Calculated properties

At the PET-OMat-S (machine-learned potential) level, antiperovskite La3InN (space group Pm-3m) shows a ΔH_f of -0.91 eV/atom.
According to MACE-MPA-0 (machine-learned potential), GeTiCSn (space group Pmm2) (remark: doubtful: it relaxed to a cell whose proportions differ from the given one's by over 8%) has a lowest zone-center optical phonon frequency (negative if imaginary) of 62.43 cm-1.
According to rev-vdW-DF2, monoclinic ordered GaTe0.25Se0.5S0.25 (space group Cm) has a harmonic average of the effective mass of holes over crystal directions of 0.298 m_e.
At the r2SCAN level, tetragonal FeP2F12 (space group I-42d) shows a net magnetic moment μ of 0.27 μB per atom.
At the PET-OMat-S (machine-learned potential) level, tetragonal Cu2InSn (space group P4/mmm) (remark: doubtful: it relaxed to a cell whose proportions differ from the given one's by over 8%) shows a ΔH_f of 0.17 eV/atom.
According to PBE0, tetragonal NaScTe2 (space group I4/mcm) (under 1 GPa pressure) has a theoretical band gap of 2.21 eV. In experiments on NaScTe2 (R-3m) at ambient pressure, the band gap is 1.2 eV (powder, optical absorption).
According to GFN1-xTB (tight binding), Sn7Si5 (space group P3m1) has a mean atomic volume of 28.2 Å^3/atom.
According to r2SCAN, trigonal ordered MoS0.5Se1.5 (space group P3m1) has a theoretical E_g^dir of 1.286 eV.